Calculated properties

Formula  Space group  System  Method  Remark  Volume [Å³ per atom]  experimental value
rhombohedral LaBaNO  R3m  -  r²SCAN  -  19.9  -
cubic barium zirconium niobium oxide Ba2ZrNbO6  Fm-3m  at 4 GPa  GGA-PBEsol  -  13.7  -
orthorhombic radium strontium sulfide Ra2SrS3  Immm  -  GGA-PBEsol  -  32.0  -
tetragonal SiS2  I-42d  -  r²SCAN  -  22.3  volume 21.34 Å³/atom (diffraction)
BSi2As  I-42d  +0.75% biaxial strain in the (001) plane  r²SCAN  -  16.4  -
cubic ScHfRuPt intermetallic  F-43m  -  r²SCAN  -  17.2  -
rhombohedral ordered Sr0.5Ca0.5O  R-3m  -  GGA-PBEsol  -  15.1  -
Nb2Pd  Fmmm  -0.5% biaxial strain in the (100) plane  GGA-PBEsol  -  16.4  -
TiP-type molybdenum monocarbide  -  at 8 GPa  r²SCAN  -  10.2  -
rhombohedral Sb3Se2  R-3m  -  r²SCAN  -  28.5  -
orthorhombic B2NP  Pmn21  -  GGA-PBEsol  -  8.6  -
rhombohedral GeSbTe3  R3m  -0.8% uniaxial strain along [1-100]  LDA  -  28.8  -
triclinic V5Ni intermetallic  P-1  -  HSE12  -  12.5  -
rhombohedral Pb2SbI  R-3m  -  GGA-PBEsol  -  34.7  -
wurtzite zinc monoxide  P63mc  -1.2% biaxial strain in the (10-10) plane  r²SCAN  -  11.7  unstrained ZnO (P63mc): volume 11.90 Å³/atom (293 K, diffraction)
monoclinic copper scandium aluminum oxide Cu3ScAl2O6  C2/m  -  r²SCAN  -  10.8  -
hexagonal zirconium platinum silicide ZrPt3Si2  P6/mmm  -  BEEF-vdW  -  16.6  -
monoclinic bismuth gallium sulfide BiGaS3  P21/m  -  GGA-PBEsol  doubtful: two programs disagree under PBEsol  25.6  -
tetragonal CdRb2Cl2Br2  I4/mmm  -  GGA-PBEsol  -  32.5  -
cubic SrLi3 intermetallic  Pm-3m  -  GGA-PBEsol  -  30.7  -
tetragonal potassium magnesium iodide K2MgI4  I4/mmm  -  PET-MAD-S 1.6 (machine-learned potential)  -  42.1  -
rhombohedral Al2In3N4Sb  R3m  -  r²SCAN  -  16.5  -
LiBa2O6I  Fm-3m  -  HSE  -  13.7  -
tetragonal cesium sodium sulfide CsNaS  P4/nmm  -  GGA-PBEsol  -  29.2  volume 30.43 Å³/atom (diffraction)
trigonal PbGe3Si8  P3m1  -  PET-OMAD-S (machine-learned potential)  -  22.0  -
orthorhombic tin arsenide SnAs3  Pmm2  -  BEEF-vdW  -  25.0  -
Ni4CuAgAl2  Cmmm  -  LDA  -  11.6  -
monoclinic ordered Ba0.5Sr0.5Au2AgZn2  C2/m  -  r²SCAN  -  21.4  -
Hf2Ru3Sn  P-3m1  -  r²SCAN  -  16.6  -
4H-zinc(II) sulfide  -  -1% uniaxial strain along [0001]  BEEF-vdW  -  20.4  unstrained ZnS (4-layer polytype, P63mc): volume 19.81 Å³/atom (diffraction)
hafnium indium carbide MAX phase  -  at 12 GPa  PET-MAD-S 1.6 (machine-learned potential)  -  16.1  -
MoSi2-type Au2Al  I4/mmm  -  r²SCAN  -  16.4  -